DFT results

With r2SCAN, from the optical spectrum, we obtain for 4Ha-TaSe2 a free-carrier plasma frequency ωp of 2.81 eV. As measured, TaSe2 (P63/mmc) has a plasma energy of 0.746 eV (along c, from the spectral weight below 2,000 cm⁻¹, by infrared reflectivity, on a single crystal). Calculations on orthorhombic SnWO4 with r2SCAN+U with the gap of HSE06, with independent particles yield an extinction coefficient k of the film at 365 nm of 0.69 and a film RI at 365 nm of 3.07. Calculations on a (11-20) slab of rhenium iodide (ReI3) (#166) with r²SCAN yield a specific surface energy of 0.0 J m-2. With r²SCAN, we obtain for a (110) slab of Co-Pt compound Co3Pt (#221) an electron work function of 4.6 eV. With r2SCAN+rVV10, we obtain for gallium aluminum selenide (GaAlSe3) (#8) a density of 4.48 g/cm3, an energy above the convex hull of competing phases of 11 meV/atom and an energy of cohesion of 3.81 eV atom⁻¹. Calculations on rubidium copper oxide (RbCu3O2) (#164) (temperature: 600, bands: hse06, doping: 21) with Boltzmann transport at a constant relaxation time (r2SCAN's bands fitted to HSE06's, with spin-orbit coupling) yield a Seebeck coefficient at 600 K and a hole concentration of 10²¹ cm⁻³ in the constant relaxation time approximation of 130 μV K⁻¹, a hole conductivity effective mass at p = 10²¹ cm⁻³ and 600 K of 1.32 m_e, a Nv*K* (p = 10²¹ cm⁻³, T = 600 K) of 2.6, a power factor S²σ at optimal hole doping at 600 K for a relaxation time of 10 fs of 36.5 μW/(cm K²), a maximum p-type power factor along the best axis at 600 K (τ = 10 fs) of 55.0 μW/(cm K²) and a best-to-worst-axis S²σ ratio at 600 K, at the hole concentration that maximizes the best-axis S²σ of 237.7. Calculations on Pt2SnSiSe2 (P21) with r2SCAN+rVV10 yield a shear modulus of 69 GPa and an E of 176 GPa. Calculations on ordered Sn0.5Ge0.5Te0.5S0.5 (#160) with HSE06+D3 yield a formation energy per atom of -0.3 eV atom⁻¹. Calculations on 3R-AgFeO2 (temperature: 300) with Boltzmann equation in r2SCAN+U yield a mean relative phonon linewidth at room temperature (r2SCAN+U) of 1.7 % and an off-diagonal share of the phonon thermal conductivity at room temperature in an r2SCAN+U BTE calculation of 0.68 %. With r²SCAN, we obtain for scandium aluminum carbide (ScAl4C4) (#164) a formation energy per atom of -0.3 eV atom⁻¹. Calculations on K2TaSbO6 (#123) with HSE06 yield a calculated minimum vertical gap between the valence and conduction bands of 3.19 eV, a density of 6.33 g/cm3 and an energy above the convex hull of competing phases of 47 meV/atom. Calculations on actinium zirconium niobium oxide (AcZrNbO6) (#14) with PBE0 yield a calculated VBM–CBM gap of 5.7 eV. With r2SCAN+U, we obtain for lanthanum copper oxide (LaCuO3) (#167) an E(lowest non-altermagnetic order) − E(lowest altermagnetic order) of 130.1 meV per magnetic atom, an average altermagnetic spin splitting of 0.031 eV and a maximum altermagnetic spin splitting of 0.17 eV. With AMSET without the carriers' screening of phonons (r2SCAN's bands fitted to HSE06's, with spin-orbit coupling), we obtain for copper palladium oxide (Cu2Pd2O3) (#141) (temperature: 900, bands: hse06, carriers: electrons, doping: 19) an inverse electron lifetime due to polar phonons in the impurity-free crystal at 900 K of 121.5 per ps and a Seebeck coefficient calculated with AMSET at 900 K and an electron concentration of 10¹⁹ cm⁻³ of -567 μV K⁻¹. Calculations on Sr4In3Ga4Al3Ge13 (#218) with r²SCAN yield a min. optical phonon freq. of 42 cm^-1, a maximum zone-center phonon frequency without the nonanalytic correction of 328 cm^-1 and a ν(Sr) for oscillation in unison with its own images of 63 cm^-1. With Boltzmann equation in r2SCAN+U, we obtain for Cu3Fe4AuO8 (R-3m) (temperature: 300, grain: 50) (remark: without scattering by spins) a r2SCAN+U BTE lattice thermal conductivity κ_lat at room temperature, averaged over x, y and z of 9.43 W/(m K), a lattice thermal conductivity along the least conductive direction at room temperature (BTE, r2SCAN+U) of 7.90 W/(m K), a κ_lat anisotropy ratio (max/min) at room temperature from BTE calculations using r2SCAN with a Hubbard U correction of 1.58 and an average κ_lat (r2SCAN+U, 300 K, grain size 50 nm) of 4.7 W/(m K). Calculations on LaMg2TaN4 (P3121) with DD-RSH-CAM with spin-orbit coupling yield a calculated VBM–CBM gap of 3.9 eV. Calculations on potassium thallium telluride (KTlTe) (#62) (temperature: 300) with Boltzmann equation in r2SCAN+rVV10 yield a mean relative spectral width of the phonon modes at room temperature from Boltzmann transport theory at the r²SCAN level of 11.28 %. With r2SCAN+U, we obtain for lithium lutetium molybdenum oxide (LiLuMo3O8) (#186) a total magnetic moment per atom of 0.0 μ_B/atom. Calculations on GeTe (#62) with HSE06 yield a calculated minimum vertical gap between the valence and conduction bands of 0.82 eV. Calculations on the (0001) surface of La2O3 (R-3c) with r²SCAN yield a specific surface energy of 1.0 J m-2. With r²SCAN, we obtain for aluminum zirconium nitride (AlZr3N2) (#194) a minimum over directions of the phonon-limited resistivity ρ at room temperature (r2SCAN, with SOC correction if any) of 61.90 uOhm cm. Calculations on Zr2NbO2N3 (Cmc21) with r²SCAN yield a total magnetic moment per atom of 0.0 μ_B/atom. With r2SCAN+U, we obtain for copper gallium vanadium oxide (Cu3Ga2VO6) (#193) a largest atomic magnetic moment of 1.56 Bohr magnetons, a saturation magnetization of 0.00 T and a magnetic energy difference ΔE = E_other − EFM (lowest-energy other order) of -4 meV per magnetic atom.